First-principles data

[r2SCAN+rVV10] KInBr3 (P-3): net magnetization = 0.00 μ_B/atom
[r2SCAN+D4] (010) ordered GeSe0.5S0.5 surface (Pmc21, orthorhombic): surface energy γ = 0.29 J m-2
[DFT (r2SCAN)] Ti8NiCu3 (P4/mmm, tetragonal): D_calc = 5.82 g/cm^3, decomposition energy ΔE_d (compound minus competing phases) = 0 meV per atom, atomisation energy per atom = 4.64 eV per atom, total DOS at the Fermi energy = 0.54 per eV per atom
[r2SCAN+rVV10] PbZrO4 (P2/c, monoclinic): E_f = -2.37 eV per atom
[r2SCAN+rVV10] (010) ordered CdTe0.25S0.75 surface (Pmm2, orthorhombic): CBM depth below vacuum (semi-local functional) = 4.62 eV, ionisation potential from a semi-local functional = 5.53 eV
[RPA on RPBE's orbitals, for r2SCAN+rVV10's lowest face] HfNbC2 (R-3m): surface energy in the random phase approximation = 1.97 J m-2
[DFT (r2SCAN)] CoNiSi4 (P4/mmm, tetragonal): net magnetization = 0.00 μ_B/atom
[RPA, on RPBE's structures] (101) L10 PdZn surface, sites: 1: RPA adsorption energy of H = -0.20 eV
[DFT (r2SCAN)] (010) ThNi2In surface (Pmma, orthorhombic): adsorption energy of the undissociated H2O molecule with the r²SCAN meta-GGA = -0.90 eV
[r2SCAN+rVV10] SmAg3Te3 (R-3, rhombohedral): volume per atom = 27.5 A^3/atom
[r2SCAN+rVV10] (NO2)8Mo(AsF6)7F6 (P-1, triclinic): volume per atom = 12.1 A^3/atom
[a search for hops corrected in HSE06 (with a learned potential, which alone relaxed some or all structures)] Zr2SnO6 (C2/m), ion: O, by: vacancy, directions: 3 (remark: here with no correction for the supercell's size): O vacancy migration barrier for 3D diffusion (HSE06) = 1.37 eV
[DFT (r2SCAN)] HfTaC2 (P4/mmm, tetragonal), neutral V_C center, C-rich growth conditions: ΔE_f = 0.77 eV
[DD-RSH-CAM, as a correction to r2SCAN+rVV10] (001) ZrS3 surface (P21/m, monoclinic): DD-RSH-CAM ionization potential = 6.75 eV, electron affinity χ calculated with DD-RSH-CAM = 4.48 eV
[HSE06, as a correction to r2SCAN+rVV10] (011) BaTeS3 surface (Pnma, orthorhombic) (remark: about 0.6 eV more on a face of like energy): ionization potential from the HSE06 hybrid functional = 5.27 eV, EA (HSE06, most stable surface) = 2.59 eV
[DFT (r2SCAN)] (102) Cd2OTe surface (I-42d, tetragonal): surface energy γ = 0.39 J m-2
[hybrid DFT (HSE06)] ordered Sn0.8Ge0.2Te0.8Se0.2 (R3m, rhombohedral): theoretical minimum direct energy gap = 0.45 eV, theoretical E_g^SOC = 0.17 eV
[r2SCAN with spin-orbit coupling] chalcopyrite CuGaTe2: r2SCAN valence-band split-off energy = 0.571 eV, r2SCAN spin splitting at the valence band maximum = 0.000 meV, r2SCAN k-linear spin-splitting coefficient at the VBM = 0.14 eV Å, proportion of Rashba-type spin texture at the VB edge calculated with r²SCAN = 0.00 %, fraction of the valence-band-edge spin texture along a single axis (r2SCAN) = 50 %
[DFT (r2SCAN)] ErNi2B (P6222, hexagonal): volume per atom = 13.0 A^3/atom
[DFT (r2SCAN)] (001) Ba2V3O9 surface (P21, monoclinic): surface energy γ = 0.57 J m-2
[G₀W₀@r2SCAN] Li3CuO3 (P42/mnm, tetragonal), start: r²SCAN: minimum direct gap from r²SCAN-based G₀W₀ = 3.36 eV, difference between the direct and fundamental band gaps (G0W0 from r2SCAN) = 0.08 eV
[the study of a defect in DD-RSH-CAM (with r2SCAN+rVV10's lattice and size correction)] BaSn2S3 (P21/m, monoclinic), Na_i center: donor level below the CBM (DD-RSH-CAM) = 0.35 eV, acceptor charge transition level (CTL) of the defect above E_V in DD-RSH-CAM = 1.66 eV, depth of the deepest CTL from the closest band edge (DD-RSH-CAM functional) = 0.35 eV
[hybrid DFT (HSE06)] CuPt-ordered InGaP2 (R3m), carriers: electrons: HSE06 conduction-band effective mass in the light-mass direction = 0.11 m₀, m_e* (HSE06, heaviest direction) = 0.18 m₀, assured conduction-band density of states effective mass at the HSE06 level = 0.12 m₀, electron Fermi-surface complexity factor calculated with the HSE06 hybrid functional = 1, assured Fermi surface complexity factor for electrons from HSE06 = 1, smallest HSE06 direct gap between the first and second conduction bands near the band edge = 0.98 eV
[r2SCAN+rVV10] (111) Y2Zn5Si surface (P21/m, monoclinic): E_vac − E_F = 3.96 eV
[HSE06, as a correction to r2SCAN+rVV10] (01-11) Nd2O2Se surface (P-3m1, trigonal) (remark: 4f levels left out): ionization potential from the HSE06 hybrid functional = 5.37 eV, HSE06 electron affinity = 2.23 eV
[an optimally tuned hybrid] NaAlP2S6 (Fdd2, orthorhombic): theoretical band-gap energy = 4.59 eV
[DFT (r2SCAN)] mullite-type Bi2Ga4O9: volume per atom = 13.0 A^3/atom; vs observed: volume = 12.65 Å³/atom (293 K, diffraction)
[DD-r2SCANH with spin-orbit coupling] PbTiTeO6 (P312, trigonal): theoretical band-gap energy = 3.45 eV
[hybrid DFT (HSE06)] YSb3Te6 (P21/m): theoretical minimum direct energy gap = 0.77 eV, theoretical E_g^SOC = 0.54 eV
[DFT (r2SCAN)] Nb6AuIn (P4/mmm, tetragonal): compression modulus = 165 GPa
[DFT (r2SCAN)] AlTi7N8 (Fm-3m), (100) surface: surface energy γ = 1.50 J m-2
[derived from r2SCAN+rVV10, and from the RPA on the lowest face (on RPBE's orbitals, with r2SCAN+rVV10's relaxation)] Y2SnSb (Cmcm): Rice–Thomson ratio μb/γ (b = atomic spacing, γ = RPA surface energy) = 14.6